Computed values

rutile GeO2 (P42/mnm), (100) surface, 4.4 Å film; PBE0@PBE; calculated bandgap energy 5.20 eV [lab value: bulk GeO2 (rutile, P42/mnm): band gap 4.68 eV (10 K, optical absorption)]
niobium mononitride (I4_1md, No. 109); HSE06@PBE; calculated bandgap energy 0.85 eV [lab value: NbN (Fm-3m): band gap 0 eV (a metal, no gap)]
L10 PtNi (P4/mmm, No. 123), (110) face, 9.5 Å film; DFT-PBEsol; calculated bandgap energy 0.00 eV [lab value: bulk Pt0.5Ni0.5 (alloy, disordered fcc, Fm-3m): band gap 0 eV (a metal, no gap)]
HgSbS3 (P-1, No. 2); HSE06@PBE; calculated bandgap energy 1.56 eV
SbVS4 (P2/m, No. 10), freestanding sheet, 1 layer; DFT (LDA) (remark: doubtful); calculated bandgap energy 0.00 eV
Na4Mg4Sb3P (Cm); DFT-r2SCAN; calculated bandgap energy 0.96 eV
w-BN (P63mc), (11-20) surface, 12.8 Å film; HSE06@PBE; calculated bandgap energy 5.45 eV [lab value: bulk BN (hexagonal, P63/mmc): band gap 6.4 eV (approximate)]
nickel monoaluminide, (110) thin film, about 12 Å thick; WC; calculated bandgap energy 0.00 eV